First-principles data

Crystal	Space group	Case	Method	Remark	Top optical phonon [cm⁻¹]	measured
orthorhombic Y2O3 (yttrium oxide)	Pbcn	external pressure of 5 GPa	DFT (r2SCAN)	without LO-TO splitting	596	Y2O3 (Ia-3) at ambient pressure: highest zone-centre phonon = 592 cm⁻¹ (powder, Raman)
cubic Sc-Ru-Ni-In compound ScRuNiIn	F-43m	-	DFT (PBEsol)	without LO-TO splitting	238	-
monoclinic AgSbS	C2/m	external pressure of 3 GPa	DFT (PBEsol)	without LO-TO splitting	264	-
tetragonal Pt2Si	-	uniaxial strain ε = +1% along [001]	DFT (PBEsol)	without LO-TO splitting	339	-
orthorhombic LiTlCl2 (lithium thallium chloride)	Cmcm	-	DFT (r2SCAN)	without LO-TO splitting	371	-
rhombohedral Cu2SiCl6	R3	-	HSE06+D3(BJ)	without LO-TO splitting	419	-
monoclinic InBiO4 (indium bismuth oxide)	P2/c	-	SOGGA11	without LO-TO splitting	633	-
hexagonal Zr-Cd compound Zr2Cd	P6_3/mmc	-	MACE-MPA-0 (machine-learned potential)	without LO-TO splitting	171	-
triclinic CuGeF6	P-1	-	MACE-MPA-0 (machine-learned potential)	without LO-TO splitting	565	-
NaRuF6	R-3	-	DFT (PBEsol)	doubtful: it relaxed to a cell whose proportions differ from the given one's by over 8%; without LO-TO splitting	652	-
CsRbLi4AsP	Pmm2	-	hybrid DFT (HSE06)	without LO-TO splitting	462	-
tetragonal Rh-Pt-Ga compound Rh2PtGa	P4/mmm	-	PET-OMat-S (machine-learned potential)	without LO-TO splitting	212	-